At the HSE level, Tl4GeBi2S (space group I-42m) shows an E_form of 0.15 eV per atom.

According to HSE, Al3W8B (space group P422) (remark: without LO-TO splitting) has a highest Γ-point phonon frequency of 578 cm⁻¹.

At the AM05 level, Al8Si (space group I4/mmm) shows a computed bandgap of 0.00 eV.

At the BLYP level, Al2ZnCuLa (space group I-4m2) shows an E_form of -0.46 eV per atom.

According to rVV10, TlWOI4 (space group C2/m) has a DOS within ~0.4 eV of EF of 0.535 states/eV per atom, a GH of 17.55 GPa, a Young's modulus E in the Hill approximation of 44.15 GPa, a highest Γ-point phonon frequency of the simulation cell of 409.1 cm⁻¹ and a ν (Hill average) of 0.258.

At the DFT-LDA level, Au3Pt (space group Pm-3m) (in the PtPd3 lattice) (remark: without LO-TO splitting) shows a highest Γ-point phonon frequency of 241 cm⁻¹.

At the HSE level, SnZnAs2 (space group P-4m2) shows a computed bandgap of 0.51 eV. Experimentally, SnZnAs2 (I-42d) has a band gap of 0.7 eV (polycrystal, thermal gap from Arrhenius slope of high-temperature conductivity).

According to r2SCAN-L, Pd3Ir (space group Pm-3m) has a DOS within ~0.2 eV of EF of 1.544 states/eV per atom and a mean Fermi velocity ⟨vF⟩ of 3.318 10⁵ m/s.